When a Zn4S2SeTe(0 1 0) slab (Cm) (film 8.1 angstroms in thickness) is calculated with DFT-PBE, the surface energy σ is 0.28 J/m^2.

We ran DFT-PBEsol on a ZrWC2(11-20) slab (P-6m2) (film 4.6 angstroms in thickness) and found that its electron work function is 3.66 eV.

When TaAsP (C2/m) is calculated with DFT-PBEsol, the near-Fermi-level density of states (DOS, window half-width ≈ 0.4 eV) is 0.138 states/eV per atom.

We ran AM05 on Co2RuAl3 (P-3m1) and found that its near-Fermi-level density of states (DOS, window half-width ≈ 0.4 eV) is 0.355 states/eV per atom and its ΔH_mix relative to RuAl (Pm-3m) and CoAl (Pm-3m) is -11.96 meV/atom.

We ran HSE06+D3(BJ) on Sb4S3Se3 (Pm) and found that its theoretical minimum direct energy gap is 1.530 eV. In the lab, Sb4S3Se3 (alloy, Pnma) shows a band gap of 1.33 eV (nanostructure, optical absorption).

We ran DFT (r2SCAN) on the (0 0 1) facet of HfGeO4 (hafnium germanate) (I41/a) (film 10.5 angstroms in thickness) (remark: doubtful: it includes the strain energy of another functional's geometry) and found that its surface energy σ is 1.18 J/m^2.

When the (1 1 0) facet of GaNbO4 (gallium orthoniobate) (C2/m) (film 10.8 angstroms in thickness) is calculated with DFT-PBEsol, the EA is 3.83 eV.

We ran HSE06@PBE on β-gallium sesquioxide and found that its theoretical maximum gap around the Fermi energy is 4.009 eV and its theoretical occupied-unoccupied gap is 4.009 eV. In experiments on it, the band gap is 4.8 eV (approximate).